According to r2SCAN, monoclinic NaSbS2 [C2/c] has an ε∞ of 7.35.
At the r2SCAN level, ThOs(CN)6 [P312] shows an ε∞ of 3.41.
According to r2SCAN, post-aragonite BaCO3 has an ε∞ of 3.06, a lowest optical phonon frequency at Γ of 82 cm-1, a maximum phonon frequency ω_max at Γ (with NAC) of 1537 cm-1, a lowest polar phonon frequency of 98 cm-1 and a static birefringence Δn(0) of 0.72.
According to r2SCAN, VBiSr2O6 [Cmc2_1, no. 36] has an ε∞ of 3.64, a lowest optical phonon frequency at Γ of 66 cm-1, a maximum phonon frequency ω_max at Γ (with NAC) of 875 cm-1 and a mean polar phonon frequency of 142 cm-1.
According to r2SCAN, CaNaSb [Pnma, no. 62] has an ε∞ of 8.37.
According to r2SCAN, rhombohedral AlLaO3 has an ε∞ of 4.40, a lowest optical phonon frequency at Γ of 33 cm-1, a maximum phonon frequency ω_max at Γ (with NAC) of 767 cm-1 and a mean polar phonon frequency of 190 cm-1. In experiments on AlLaO3 (R-3c), the electronic permittivity is 4.51 (perovskite, single crystal, FTIR reflectivity with factorized TO-LO fit).
According to r2SCAN, BeGa2O4 [P21/m] has an ε∞ of 3.15, a lowest optical phonon frequency at Γ of 79 cm-1 and a maximum phonon frequency ω_max at Γ (with NAC) of 916 cm-1.
At the r2SCAN level, ReV2LiO9 [P-3m1, no. 164] shows an ε∞ of 3.32, a wavenumber of the softest optical phonon of 35 cm-1, a maximum phonon frequency ω_max at Γ (with NAC) of 1095 cm-1, a maximum principal refractive index n_max of 1.90 and a largest principal component of the Born dynamical charge on vanadium of 6.38 e.
According to r2SCAN, ZrO4C [Amm2, no. 38] has an ε∞ of 4.34.
At the r2SCAN level, InPtPa [F-43m, no. 216] shows an ε∞ of 42.29, a lowest optical phonon frequency at Γ of 117 cm-1 and a highest vibrational frequency of 142 cm-1.
According to r2SCAN, MgBr2O4 [P2_1/c, no. 14] has an ε∞ of 3.09, a lowest optical phonon frequency at Γ of 38 cm-1 and a maximum phonon frequency ω_max at Γ (with NAC) of 787 cm-1.
At the r2SCAN level, InRbTe2 [I4/mcm, no. 140] shows an ε∞ of 6.43.
At the r2SCAN level, CaBeF4 [I41/amd] shows an ε∞ of 2.03.
According to r2SCAN, Y4O5Cl2 [R-3m] has an ε∞ of 3.65.
At the r2SCAN level, NaKSO4 [P3m1, no. 156] shows an ε∞ of 2.26, a wavenumber of the softest optical phonon of -110 cm-1 and a maximum phonon frequency ω_max at Γ (with NAC) of 1251 cm-1.
According to r2SCAN, Re2HfO9 [P-4m2, no. 115] has an ε∞ of 3.09, a lowest optical phonon frequency at Γ of -29 cm-1 and a maximum phonon frequency ω_max at Γ (with NAC) of 1051 cm-1.